Computed values

Q: What does BEEF-vdW give for HfZrNi₂Au (Cmmm, no. 65) (under biaxial strain of +2% in the (001) plane, other dimensions fixed)?
A: The strain energy is 12.63 meV/atom and the average in-plane normal stress (+ tensile, − compressive) is 5.908 GPa.

Q: What does HSE06 hybrid DFT give for Na₂PtS₂ (Immm, no. 71) (uniaxial [010] strain of +0.8%) (remark: doubtful)?
A: The electron effective mass m* is 0.41 m₀.

Task: estimate the r2SCAN meta-GGA result for SrCu₂BiF₈ (P1̄, no. 2).
Answer: volumetric mass density 5.563 g/cm3, mean NN distance 2.058 angstrom, a 4.049 angstrom, lattice parameter b 5.394 angstrom, lattice constant c 8.035 angstrom and mean bond length between the Cu site and its 4 nearest neighbours 2.003 angstrom

Q: What does r2SCAN meta-GGA give for Zn2GaAl (C2/m) (+2.4% biaxial strain in the (001) plane, other dimensions held) (remark: doubtful)?
A: The strain energy is 11.02 meV/atom.

Task: estimate the BEEF-vdW result for Nb₈CuNi₃Ga₁₂ (R3̄m, no. 166).
Answer: formation energy from the elements -0.36 eV/atom

Task: estimate the DFT (PBEsol) result for KTlCdSnS₄ (I222, no. 23).
Answer: formation energy from the elements -0.65 eV/atom

Task: estimate the r2SCAN meta-GGA result for AlGa₄NP₄ (R3m, no. 160) (-4.5% isotropic strain within the (0001) plane).
Answer: strain energy 55.71 meV/atom and average in-plane normal stress (+ tensile, − compressive) -11.64 GPa

Q: What does SCAN give for Cr3Al4 (I4/mmm) (-2.4% biaxial strain in the (001) plane, other dimensions held)?
A: The net spin moment is 0.30 μ_B/atom.

Q: What does HSE06 hybrid DFT give for Ta₅W₂ (C2/m, no. 12)?
A: The V/N is 17.4 Å³/atom.

Q: What does optB88-vdW give for TiMoTaSe₆ (P3m1, no. 156) (remark: doubtful: it includes the strain energy of another functional's geometry)?
A: The formation energy from the elements is -0.79 eV/atom.

Q: What does HSE06 hybrid DFT give for Pt₂RhCo₄Ni (P4/mmm, no. 123)?
A: The net spin moment is 1.40 μ_B/atom.

Task: estimate the DFT (PBEsol) result for Mg₂PbH₆ (P3̄1m, no. 162) (remark: without LO-TO splitting).
Answer: highest-frequency Γ mode without LO–TO splitting 1211 1/cm

Q: What does DFT (PBEsol) give for Sr₂FeIr₄Ge₃ (P4̄m2, no. 115) (uniaxial [110] strain of +1.5%)?
A: The a is 4.225 angstrom, the lattice constant c is 10.25 angstrom, the volumetric mass density is 11.06 g/cm3, the mean NN distance is 2.630 angstrom, the shortest Fe–neighbor distance in the first coordination shell is 2.481 angstrom and the longest Fe–neighbour distance in the first coordination sphere is 2.481 angstrom.

Q: What does MACE-MPA-0 (machine-learned potential) give for Fe₁₁Si₅ (Pm3̄m, no. 221)?
A: The formation energy from the elements is -0.33 eV/atom.

Q: What does rVV10 give for C₇H₄Cl₂O (P2₁, no. 4) (+1.5% isotropic strain within the (001) plane)?
A: The hole effective mass m_h* harmonically averaged over directions is 2.680 m₀, the strain energy is 0.337 meV/atom and the average in-plane normal stress (+ tensile, − compressive) is 0.274 GPa.

In experiments on TiAgF6 (P-1), the volume is 14.10 Å³/atom (diffraction).
Q: What does LDA+U give for TiAgF6 (P-1)?
A: The V/N is 12.4 Å³/atom.

Experiment gives La2Sn2O7 (Fd-3m) a = 10.697 Å (cubic pyrochlore, powder XRD).
Q: What does HSE06 hybrid DFT give for lanthanum stannate (Fd3̄m, no. 227)?
A: The a is 10.70 angstrom, the volumetric mass density is 6.798 g/cm3, the mean NN distance is 2.142 angstrom, the shortest La–neighbor distance in the first coordination shell is 2.317 angstrom and the longest La–neighbour distance in the first coordination sphere is 2.624 angstrom.

Q: What does r2SCAN meta-GGA give for WFe₆Ir (P4/mmm, no. 123)?
A: The theoretical bandgap is 0.00 eV.

Q: What does r2SCAN meta-GGA give for HfSnPt₂S₈ (C2/m, no. 12)?
A: The mean bond length between the Hf site and its 6 nearest neighbours is 2.548 angstrom.

Q: What does DFT (PBEsol) give for LaY₂O₄ (Cmcm, no. 63) (lattice parameters set to LaSc₂O₄ values)?
A: The B_0 is 278 GPa.

Q: What does WC give for CaIn2Sb (P4/mmm) (on the lattice of CaIn2Bi)?
A: The B_0 is 33 GPa.

Q: What does r²SCAN+rVV10 give for C₁₀H₄N₄S₄ (P2₁/c, no. 14) (pressure: 2 GPa) (remark: doubtful)?
A: The hole effective mass m_h* harmonically averaged over directions is 0.893 m₀.

Q: What does r²SCAN+D3(BJ) give for CIN (P4/nmm, no. 129)?
A: The V/N is 27.2 Å³/atom.

Task: estimate the PBEsol+DMFT result for TaCo2 (Fd-3m).
Answer: largest long-lived d-shell local moment in the paramagnetic state 0.229 μB, instantaneous d-shell moment (maximum over sites) 1.477 μB and quasiparticle mass enhancement 1/Z 1.367

Task: estimate the DFT (PBEsol) result for InAl₃N₂As₂ (Cm, no. 8) (pressure: 6 GPa).
Answer: N(E) within ~0.2 eV of E_F 0.076 states/eV per atom

Q: What does HSE06+D3(BJ) give for GeAsSe (Pnna, no. 52) (+0.75% isotropic strain within the (001) plane)?
A: The theoretical E_g (direct) is 2.378 eV.

Q: What does PET-MAD-S 1.6 (machine-learned potential) give for sodium hexafluorozirconate (P3̄1m, no. 162)?
A: The G_VRH is 23.85 GPa, the VRH-averaged elastic modulus E is 61.39 GPa, the elastic stiffness constant C11 is 68.09 GPa, the elastic stiffness constant C12 is 30.13 GPa, the elastic stiffness constant C13 is 41.06 GPa and the elastic stiffness constant C33 is 75.29 GPa.

Q: What does r²SCAN+D3(BJ) give for Zn₇Cu (Fmmm, no. 69) (remark: doubtful: the k-mesh, or the interpolation on it, may be too coarse)?
A: The N(E) within ~0.2 eV of E_F is 0.288 states/eV per atom.

Q: What does BEEF-vdW give for RhMn₃Ag₂ (Amm2, no. 38) (remark: not the ground state; doubtful: it includes the strain energy of another functional's geometry)?
A: The formation energy from the elements is 0.18 eV/atom.

Task: estimate the DFT (PBEsol) result for SbNiCl₆ (R3̄, no. 148) (pressure: 3 GPa).
Answer: net spin moment 0.15 μ_B/atom

Q: What does PET-OMat-S (machine-learned potential) give for VO2 (I41/amd)?
A: The ΔE vs. fluorite phase is -154.5 meV/atom.

Q: What does MS1 give for MnTaNb (P3m1)?
A: The N(E) within ~0.2 eV of E_F is 0.699 states/eV per atom and the average Fermi velocity is 4.638 10⁵ m/s.